Simulation summary

When HfNb2C2 (C2/m, #12) is calculated with r2SCAN+SOC, the density of states within about 0.4 eV of the Fermi level is 0.312 states/eV per atom.
When BeTe (F-43m) (-0.5% uniaxial strain along [001]) is calculated with r2SCAN meta-GGA, the mean lattice thermal conductivity at 300 K is 79.88 W/(m K), the lattice thermal conductivity across the c axis at 300 K is 80.44 W/(m K), the lattice thermal conductivity along the c axis at 300 K is 78.75 W/(m K) and the mean lattice thermal conductivity at 300 K with a single isotope of each element is 161.2 W/(m K).
We ran HSE12 on Sn2AlNbO6 (Pmm2, #25) (on the lattice of Pb2AlNbO6) and found that its calculated band gap is 2.6 eV.
We ran vdW-DF-cx on GaN (R3m, #160) (at 7.5 GPa) and found that its calculated smallest direct gap is 2.011 eV. Experiment gives GaN (wurtzite, P63mc) at ambient pressure a band gap of 3.3 eV.
We ran r2SCAN meta-GGA on ordered Ge0.5Sn0.5S (C2/m, #12) and found that its formation energy is -0.3 eV/atom.
When MgGeN2 (R-3m, #166) is calculated with HSE06 hybrid DFT, the density is 3.719 g/cm³, the mean distance to the nearest neighbour is 1.819 Å, the lattice constant a is 3.423 Å, the lattice constant c is 16.49 Å and the mean distance from the Ge site to its 2 nearest neighbours is 1.675 Å. As measured, MgGeN2 (Pna21) has a density of 4.41 g/cm³ (X-ray density, X-ray powder diffraction).
We ran SevenNet-0 (machine-learned potential) on Sr2CuInO3S (P4/nmm, #129) and found that its formation energy is -1.8 eV/atom.
We ran r2SCAN meta-GGA on Ti6O (P-31m, #162) (+1.2% uniaxial strain along [0001]) (remark: without LO-TO splitting) and found that its highest zone-center phonon frequency is 497 cm-1.
We ran DFT-LDA on TaSnS3Se (P3m1, #156) and found that its density of states within about 0.2 eV of the Fermi level is 0.499 states/eV per atom.
When CdCuOS (P4/nmm, #129) is calculated with DFT-LDA, the density of states within about 0.2 eV of the Fermi level is 0.331 states/eV per atom.
When BaCd2AgSi (I4mm, #107) is calculated with r2SCAN meta-GGA, the density of states within about 0.2 eV of the Fermi level is 0.348 states/eV per atom, the Drude plasma energy (mean over directions) is 4.534 eV, the Drude plasma energy (in the basal plane) is 4.218 eV, the Drude plasma energy (along c) is 5.107 eV, the resistivity times mean free path, ρλ (mean over directions) is 18.32 10⁻¹⁶ Ω m² and the resistivity times mean free path, ρλ (in the basal plane) is 19.47 10⁻¹⁶ Ω m².
We ran r2SCAN meta-GGA on Cu2SnTe3 (Imm2) (-0.8% biaxial strain in the (001) plane) and found that its calculated band gap is 0.0 eV.
When Ti3WCN (Imm2) is calculated with r2SCAN+SOC (remark: doubtful: it includes the strain energy of another functional's geometry), the formation energy is -0.9 eV/atom.
When Ca2RuZn3 (R-3m, #166) is calculated with HSE06 hybrid DFT, the bulk modulus is 71 GPa.
We ran SevenNet-0 (machine-learned potential) on Sr2MnO3 (Immm, #71) (+1% uniaxial strain along [010]) (remark: without LO-TO splitting) and found that its highest zone-center phonon frequency is 414 cm-1.
We ran r2SCAN meta-GGA on MoCo2Au2 (P-3m1, #164) and found that its formation energy is 0.3 eV/atom.
We ran r2SCAN meta-GGA on Ag2In2TeSe3 (C2, #5) and found that its mean distance from Te to its 4 nearest neighbours is 2.786 Å and its mean distance from Se to its 4 nearest neighbours is 2.643 Å.
We ran r2SCAN+rVV10 on cristobalite-type AlPO4 (I-4) (-3% biaxial strain in the (001) plane, other dimensions held) and found that its energy relative to the unstrained cell is 4.726 meV/atom and its mean in-plane stress, positive in tension is -1.268 GPa.
When SrCaNI (R-3m, #166) is calculated with DFT (PBEsol), the elastic constant C33 is 92.12 GPa, the elastic constant C44 is 27.33 GPa, the Poisson's ratio (Hill average) is 0.248, the longitudinal speed of sound in a polycrystal is 4.446 km/s, the transverse speed of sound in a polycrystal is 2.574 km/s and the elastic Debye temperature is 295.0 K.
We ran r2SCAN meta-GGA on zinc-blende AlN (+1.5% uniaxial strain along [111], other dimensions held) and found that its calculated smallest direct gap is 4.710 eV. In experiments on AlN (F-43m), the smallest direct gap is 5.93 eV (film, spectroscopic ellipsometry).
When Sc2InGaN4 (P2/m, #10) (+1.6% biaxial strain in the (001) plane) is calculated with r2SCAN meta-GGA, the lattice constant a is 5.503 Å, the lattice constant b is 3.253 Å, the lattice constant c is 5.515 Å, the density is 5.925 g/cm³, the mean distance to the nearest neighbour is 2.244 Å and the shortest distance from Sc to its first shell of neighbours is 2.227 Å.
When Sn5PbTe6 (P-31m, #162) is calculated with HSE06 hybrid DFT, the calculated band gap is 0.0 eV.
When ordered Sc0.25Al0.75N (Amm2, #38) is calculated with PET-MAD-S 1.6 (machine-learned potential), the mean lattice thermal conductivity at 300 K is 89.45 W/(m K) and the mean lattice thermal conductivity at 300 K with a single isotope of each element is 89.52 W/(m K).
We ran r2SCAN meta-GGA on Ba2SrCaO4 (P2/m) (+3.6% shear strain between [100] and [010]) (remark: without LO-TO splitting) and found that its highest zone-center phonon frequency is 439 cm-1.